Simulation summary

RePt3 [R-3m] by DFT (r2SCAN) => formation energy -0.09 eV/atom
TiMnSn₄ [P4/nbm] by DFT (r2SCAN) => bulk modulus 65 GPa
ZrNiGe [Pnma] by hybrid DFT (HSE06) => calculated band gap 0.00 eV
Li₅NS [P4/mmm] by DD-r2SCANH => excess of the least direct gap over the band gap by DD-r2SCANH 1.23 eV
Rb₄Au₄CdTl [C2/m] by DFT (r2SCAN) => net magnetic moment 0.00 μB/atom
Be₅GeO₄N₂ [P4̄m2] by DFT (r2SCAN) => density 3.79 g/cm³, energy above competing phases 58 meV/atom, cohesive energy 5.83 eV/atom
VMo₄AlB₂ [I4/mcm] by DFT (r2SCAN) => formation energy -0.43 eV/atom
Sr2Sc2B4O11 [P-1] by DFT-PBE => calculated least direct gap 4.44 eV
BST50 (BaSrTi₂O₆) [Fm3̄m] by hybrid DFT (HSE06) => volume 12.2 Å³/atom
sodium iron arsenide (NaFeAs) [P4/nmm] by r2SCAN+rVV10 => net magnetic moment 0.00 μB/atom
CsCuFeF₆ [P2₁] by r2SCAN+rVV10 => volume 15.1 Å³/atom
mercury indium selenide (HgIn₂Se₄) [Fd3̄m] by a Pourbaix diagram (r2SCAN+rVV10, with tabulated energies of ions and oxides) => largest share of its atoms other than O and H that dissolve or leave as gas at pH 1 from −0.7 to 0.7 V 86 %, volume of the solids with oxygen that it turns into where it is least stable at pH 1 from −0.7 to 0.7 V, over its own 0.0, largest driving force to decompose in water at pH 1 from −0.7 to 0.7 V 0.59 eV per atom
MnPtGe [Pnma], spin polarisation off by DFT (r2SCAN) => formation energy 0.11 eV/atom
CsThBr3ClF [Pnma] by r2SCAN+rVV10 => density 4.06 g/cm³, cohesive energy 4.49 eV/atom
ThRu₂P₂ [P4/nmm] by DFT (r2SCAN) => net magnetic moment 0.00 μB/atom
BaZnPb [P6₃/mmc] by DFT (r2SCAN) => volume 33.0 Å³/atom; vs measured: volume 32.34 Å³/atom (diffraction)
Cs2MgGeF6 [Fm-3m] by r2SCAN+rVV10 => bulk modulus 69 GPa
Rb2SnI6 [Fm-3m] by DFT-PBE => volume 46.5 Å³/atom; vs measured: volume 43.36 Å³/atom (diffraction)
CFC-12 (CCl₂F₂) [Fdd2] by r2SCAN+rVV10 => formation energy -1.15 eV/atom
Na₃VNF₅ [P1̄] by r2SCAN+U => formation energy -2.62 eV/atom
dicobalt arsenide (Co₂As) [P4/nmm] by DFT (r2SCAN) => largest atomic moment 1.68 μB, magnetisation 0.00 T, size of the spin polarisation at Fermi level 0.0 %, lead of parallel spins over the best other order -51 meV per magnetic atom
KPd4S8 [P-1] by the learned potential PET-MAD, at its own relaxed structure and not DFT's => volume, as a learned potential alone relaxes it 26.41 Å³ per atom, formation energy, as a learned potential alone relaxes it -0.477 eV per atom, energy above rivals, as a learned potential alone relaxes it 20 meV per atom
KInSn2S6 [Cm] by G₀W₀@r2SCAN (with r2SCAN's spin-orbit coupling added) => calculated least direct gap by G0W0 with spin-orbit coupling 3.31 eV, calculated excess of the least direct gap over the band gap by G0W0 with spin-orbit coupling 0.24 eV
Chevrel-phase lead molybdenum sulfide by a Pourbaix diagram (r2SCAN, with tabulated energies of ions and oxides) => share of its atoms other than O and H that dissolve or leave as gas at pH 0 and 0 V 20 %, volume of the solids with oxygen that it turns into at pH 0 and 0 V, over its own 0.0, driving force to decompose in water at pH 0 and 0 V 0.26 eV per atom
beta-chromium(II) diphosphate by r2SCAN+U => volume 11.7 Å³/atom; vs measured: Cr2P2O7 (C2/c): volume 11.83 Å³/atom (140 K, diffraction)
elpasolite K₂LiInF₆ by hybrid DFT (HSE06) => volume 14.2 Å³/atom
Sr₄CrOsTc₂O₁₂ [P4/m] by r2SCAN+U => volume 12.1 Å³/atom
NiPdPtGe [Fmmm] by DFT (r2SCAN) => calculated band gap 0.00 eV
monoclinic manganese metagermanate by r2SCAN+U => largest atomic moment 4.23 μB, magnetisation 0.00 T, lead of parallel spins over the best other order -14 meV per magnetic atom; vs measured: ordered moment 4.29 μB (for Mn, 4 K, neutron powder diffraction)
LiFe2Cr3O8 [R-3m] by DFT (r2SCAN) => calculated least direct gap 1.27 eV
KRuO₂ [C2/m] by r2SCAN+rVV10 => density 5.74 g/cm³, energy above competing phases 26 meV/atom, cohesive energy 4.60 eV/atom, states at Fermi level 0.28 per eV per atom
IrPb2 [Fd-3m] by DFT (r2SCAN) => formation energy 0.25 eV/atom